Ca2ZrO4 (space group Pbam) by diffusion Monte Carlo on cohesion (with LDA's fixed nodes, against r2SCAN) => correction by diffusion Monte Carlo to the cohesive energy 0.00 eV per atom
rocksalt yttrium monophosphide by r2SCAN => density 4.34 g/cm³, cohesive energy 5.64 eV/atom, states at Fermi level 0.072 per eV per atom; vs lab value: density 4.32 g/cm³ (X-ray), cohesive energy 1051 kJ/mol (heats of formation)
half-Heusler ZrCoBi by the relaxation of a second structure type (r2SCAN+rVV10) => calculated functional's gap in the PbFCl-type form 0.00 eV
CaSi6N8 (space group Imm2) by r2SCAN => density 3.03 g/cm³, energy above competing phases 43 meV/atom, cohesive energy 5.82 eV/atom
Th3TlC2 (space group P63/mmc) by PBEsol => volume 22.7 Å³/atom
Fe4Pt (space group I4/m), transition: Curie by r2SCAN linear response => mean-field Curie temperature by linear response 2359 K, Curie-Weiss temperature by linear response 2359 K, magnon bandwidth by linear response 756 meV, spin-wave stiffness by linear response 481 meV Å²
CaCu5-type lanthanum pentanickel by r2SCAN => energy of formation -0.23 eV/atom; vs lab value: formation enthalpy -157.8 kJ/mol (298 K, direct reaction calorimetry)
CrB-type CaSi (space group Cmcm) by r2SCAN => net moment 0.00 μB/atom
Th2IrAu (space group R-3m) by r2SCAN => energy of formation -0.91 eV/atom
TaBeGa (space group C2/m) by r2SCAN => density 10.91 g/cm³, energy above competing phases -44 meV/atom, cohesive energy 5.19 eV/atom, states at Fermi level 0.11 per eV per atom
CsLaCdTe3 (space group Cmcm), (010) surface by r2SCAN => ionization energy 3.33 eV
BaCaF4 (space group Cmc21) by r2SCAN => bulk modulus 47 GPa
wurtzite gallium(III) nitride (space group P63mc), (10-10) slab by r2SCAN => ionization energy 5.86 eV; vs lab value: GaN (P63mc): ionisation energy 7.5 eV (p-type; sum of electron affinity and band gap)
HgCdSeS (space group R3m) by QSGW => least direct gap by QSGW 1.15 eV
Na2P2S6 (space group P21/m) by r2SCAN => bulk modulus 13 GPa
CrGa4 (space group Pnnm), (121) slab by r2SCAN => surface energy 0.84 J/m2
AgCdGaTe3 (space group I-42d), (110) surface by r2SCAN+rVV10 => ionization energy 5.43 eV
Nb2Co3Ga (space group P63/mmc) by r2SCAN => calculated band gap 0.00 eV
AlTi2V2N3 (space group P63/mmc) by r2SCAN => energy of formation -1.43 eV/atom
Zn2VO4 (space group Imma) by r2SCAN => calculated band gap 0.76 eV
Sr6Y3Cu8FeO22 (space group P2/m) by r2SCAN+U => density 5.78 g/cm³, energy above competing phases 33 meV/atom, states at Fermi level 0.03 per eV per atom
LiMnO2 (space group Pmmn) by PBE0 => energy of formation -2.06 eV/atom; vs lab value: formation enthalpy -839.4 kJ/mol (powder, 300 K)
defect chalcopyrite cadmium gallium selenide by r2SCAN => energy to give off solid Se 0.95 eV per Se atom, mass that the first step gives off as Se 13.9 %
CaGa (space group Cmcm) by r2SCAN => density 3.54 g/cm³, energy above competing phases -3 meV/atom, cohesive energy 3.00 eV/atom, states at Fermi level 0.44 per eV per atom